DFT results

Ta2NiS5 (tantalum nickel sulfide) (Cmcm) / r2SCAN+rVV10 / net magnetization 0.00 Bohr magnetons per atom
Fe2Co2NiAl intermetallic (P-3m1) / DFT (r2SCAN) / modulus of elasticity in shear 100 GPa / Young modulus 254 GPa
Y4ZrRh5 intermetallic (P4/mmm) / DFT (r2SCAN) / net magnetization 0.00 Bohr magnetons per atom
Cu3Nb2O8 (copper niobium oxide) (P-1) / r2SCAN+U / site magnetic moment (max.) 0.71 Bohr magnetons / saturation magnetization 0.00 T / energy by which FM order is favored over the best competing order -7 meV per magnetic atom; vs experimental value: ordered moment 0.89 μB (for Cu, the larger of two copper sites' moments, at 1.6 K, by neutron diffraction, on a powder)
Mg3WO6 (magnesium tungsten oxide) (P21/c) / DFT (r2SCAN) / net magnetization 0.00 Bohr magnetons per atom
ordered Mg0.125Cd0.875Te (F-43m), (110) slab / DFT (r2SCAN) / r²SCAN adsorption energy E_ads of molecularly adsorbed H2 -0.09 eV
spinel ZnIn2O4 / DFT (r2SCAN) / electronic dielectric constant 4.22 / wavenumber of the lowest optical phonon at the Γ point 80 cm^-1 / top of the phonon spectrum at Γ with the LO–TO correction applied 595 cm^-1
Sc2GeTe4 (C2/m) / DFT (r2SCAN) / V/N 30.0 Å3/atom
AlSiTe (R-3m), (0001) slab / the study of adsorption in HSE06+D4 (starting from r2SCAN's structures) (remark: at this coverage) / energy of adsorption of hydrogen from D4-corrected HSE06 1.43 eV
Pt2CuZn intermetallic (P4/mmm) / DFT (r2SCAN) / net magnetization 0.00 Bohr magnetons per atom
Nd2ZnSb4 (P-4m2), (110) surface / r2SCAN+rVV10 / electron work function 4.26 eV
NiCu2Zn (P4/mmm) / DFT (r2SCAN) / ΔHf -0.12 eV atom⁻¹